DFT results

| formula | space group | case | observed | method | calculated largest spacing between adjacent energy levels near the Fermi level [eV] | calculated occupied-unoccupied gap [eV] |
|---|---|---|---|---|---|---|
| theta-Al2O3 | C2/m, #12 | neutral vacant O site (site 3 of 3), 30-atom cell | undoped Al2O3 (θ, C2/m): band gap 7.4 eV | HSE06@PBE | 4.614 | 4.614 |
| rhombohedral ordered Cd0.5Zn0.5Te | R3m, #160 | neutral vacant Zn site, 28-atom cell | - | DFT-PBE | 0.902 | 0.000 |
| monoclinic ordered Hf0.25Ti0.75O2 | Cm, #8 | O-site N (site 1 of 8), 1 in 24 | - | DFT-PBEsol | 2.037 | 0.356 |
| monoclinic Ga5AlN6 | Cm, #8 | neutral Al-on-Ga antisite defect (site 1 of 5), 36-atom cell | - | HSE06@PBE | 3.464 | 3.464 |
| Ga4Se3S | P3m1 | Sn substituting for Ga (site 3 of 4), 1 in 16 | - | PBE+D3(BJ) | 0.484 | 0.000 |
| hexagonal ZnTe | P63mc, #186 | Zn-site Ga, under +1% of biaxial strain in the (0001) plane, 5.56% Ga | ZnTe (P63mc): band gap 2.3 eV (nanostructure, micro-photoluminescence of single nanowires at room temperature) | DFT-PBE | 0.730 | 0.000 |
| rhombohedral MgGa2O4 | R3m, #160 | neutral vacant O site (site 2 of 4), 28-atom cell | - | DFT-PBE | 1.264 | 1.264 |
| tetragonal NaAg2SbS4 | I-42m, #121 | - | - | DFT-PBE | 1.047 | 0.684 |
| orthorhombic ordered Ge0.5Si0.5O2 | Cmmm, #65 | - | - | vdW-DF-cx | 3.009 | 3.009 |
| monoclinic YScNb2O8 | P2, #3 | neutral Nb self-interstitial, 24-atom cell | - | SCAN | 2.084 | 0.444 |
| monoclinic Sn2Ge3SiN8 | C2, #5 | neutral Si-on-Ge antisite defect (site 2 of 2), 28-atom cell | - | PBEsol+D3 | 1.061 | 1.061 |
| hexagonal WSeTe | P-6m2, #187 | W-site Mo (next to 6 Te), 1 in 8 | - | optB86b-vdW | 0.691 | 0.691 |